DFT results

Task: estimate the r2SCAN+rVV10 result for monoclinic ZnWS4 [P2/c].
Answer: mean interatomic distance between tungsten and its 6 nearest neighbouring atoms 2.387 Å

Q: What does EAM (force field) give for cubic Pd [Fm-3m] (-0.8% uniaxial strain along [111])?
A: The average volume per atom is 14.7 Å3/atom.
In experiments on unstrained Pd (Fm-3m), the volume is 14.71 Å³/atom (diffraction).

Task: estimate the r²SCAN result for PdNiGe [P4/nmm].
Answer: ρλ along the c-axis 31.63 10⁻¹⁶ Ω m²

Task: estimate the PET-OMat-S (machine-learned potential) result for InGa4AlP6 [P3m1].
Answer: K_0 73 GPa

Task: estimate the sX-LDA result for monoclinic Nb2S5 [C2/c].
Answer: calculated E_gap 0.00 eV

Q: What does HSE give for rhombohedral TiNbC [R3m] (remark: without LO-TO splitting)?
A: The highest phonon wavenumber at q = 0 (without LO–TO splitting) is 681 1/cm.

Q: What does GGA-PBEsol give for rhombohedral In3Ga2B2P7 [R3m] (remark: without LO-TO splitting)?
A: The highest phonon wavenumber at q = 0 (without LO–TO splitting) is 711 1/cm.

Task: estimate the MACE-MPA-0 (machine-learned potential) result for monoclinic TiNbGe2Si2 [C2].
Answer: K_0 173 GPa

Q: What does GGA-PBEsol give for Ca4PAsI2 [P2/m]?
A: The calculated E_gap is 1.36 eV.

Q: What does LDA give for orthorhombic Cs3Au2Br [Immm] (remark: without LO-TO splitting)?
A: The highest phonon wavenumber at q = 0 (without LO–TO splitting) is 104 1/cm.

Task: estimate the r²SCAN result for MoTa2W3 [Amm2].
Answer: formation energy per atom -0.12 eV atom⁻¹

Q: What does GGA-PBEsol give for monoclinic Ca4Sn3As5 [Cm]?
A: The K_0 is 44 GPa.

Q: What does HSE give for orthorhombic ordered W0.25Mo0.75N [Pmm2]?
A: The electronic DOS in a window of about ±0.2 eV centered on the Fermi energy is 0.467 states/eV per atom.

Task: estimate the r2SCAN+D3(BJ) result for rhombohedral As2SSe2 [R-3m] (+3% biaxial strain in the (0001) plane).
Answer: lattice parameter a 3.821 Å, lattice constant c 26.95 Å, theoretical density 4.970 g/cm3, nearest-neighbor distance averaged over all atoms 2.650 Å, distance from selenium to the closest atom in its first coordination shell 2.632 Å and longest Se bond length in the first coordination shell 2.632 Å

Task: estimate the SevenNet-l3i5 (machine-learned potential) result for tetragonal Ca2NiAuN [P4/mmm].
Answer: minimum optical phonon frequency ω_min at the Γ point (imaginary modes negative) 44.57 1/cm

Q: What does HSE12+SOC give for Zn2Y6Ga3Si [I4mm] (on the lattice of Mg2Y6Ga3Si)?
A: The electronic DOS in a window of about ±0.4 eV centered on the Fermi energy is 0.391 states/eV per atom.

Q: What does LDA give for orthorhombic Mg2SbAsO6 [Cmcm]?
A: The average high-frequency dielectric constant is 3.515 and the direction-averaged n(0) is 1.875.

Q: What does LDA give for LiS8 [C2/m]?
A: The electronic DOS in a window of about ±0.4 eV centered on the Fermi energy is 0.226 states/eV per atom.

Q: What does r²SCAN give for Cu2ZnSnS3Se [P1] (+1% uniaxial strain along [010]) (remark: without LO-TO splitting)?
A: The highest phonon wavenumber at q = 0 (without LO–TO splitting) is 332 1/cm.

Task: estimate the TASK result for monoclinic Al6P3SbAs2 [Cm].
Answer: calculated minimum vertical band gap 2.135 eV

Task: estimate the HISS result for tetragonal CaCu2Zn2B [P4/mmm].
Answer: C33 153.1 GPa, C44 50.88 GPa, ν_H 0.281, aggregate compressional wave velocity V_P 5.123 km s⁻¹, shear sound speed (polycrystalline) 2.825 km s⁻¹ and Debye characteristic temperature from elastic data 377.5 K

Q: What does r2SCAN+rVV10+SOC give for tetragonal Zr3C2N [I4/mmm]?
A: The electronic DOS in a window of about ±0.2 eV centered on the Fermi energy is 0.209 states/eV per atom.

Q: What does r2SCAN+rVV10 give for monoclinic CsKSn2O3 [C2]?
A: The formation energy per atom is -1.61 eV atom⁻¹.

Task: estimate the r²SCAN result for MgTe [F-43m] (+1.6% biaxial strain in the (001) plane).
Answer: E(ε) − E(0) 2.066 meV atom⁻¹ and average in-plane normal stress (+ tensile, − compressive) 0.591 GPa

Q: What does GGA-PBEsol give for MgZn3Si2S8 [R-3m]?
A: The aggregate compressional wave velocity V_P is 6.279 km s⁻¹, the shear sound speed (polycrystalline) is 3.243 km s⁻¹ and the Debye characteristic temperature from elastic data is 414.2 K.

Task: estimate the GGA-PBEsol result for orthorhombic HfB [Cmcm].
Answer: average volume per atom 12.7 Å3/atom

Q: What does HSE give for tetragonal scheelite BiVO4 (-2% biaxial strain in the (001) plane)?
A: The calculated E_gap is 3.28 eV.

Task: estimate the r2SCAN+D4 result for tetragonal Li2AlInSe4 [I-4] (remark: without LO-TO splitting).
Answer: highest phonon wavenumber at q = 0 (without LO–TO splitting) 369 1/cm

Task: estimate the SCAN+rVV10 result for In2GaAlP4 [Pm] (-3% uniaxial strain along [010]).
Answer: calculated minimum vertical band gap 1.254 eV

Task: estimate the WC result for rhombohedral Ag6TeSe6 [R-3m].
Answer: electronic DOS in a window of about ±0.4 eV centered on the Fermi energy 0.451 states/eV per atom

Q: What does HSE give for HfZrTi2Ni4Ge4 [Pm] (+2.25% shear strain between [010] and [001])?
A: The calculated E_gap is 0.71 eV.

Q: What does GGA-PBEsol give for tetragonal ScPt6Cu [P4/mmm]?
A: The minimum optical phonon frequency ω_min at the Γ point (imaginary modes negative) is 81.57 1/cm, the ab-plane electron-phonon resistivity at room temperature is 14.10 μΩ cm, the 300 K lattice-scattering resistivity along c is 16.87 μΩ cm, the electron-phonon coupling strength λ is 0.386 and the electron mean free path λ (300 K) is 6.051 nm.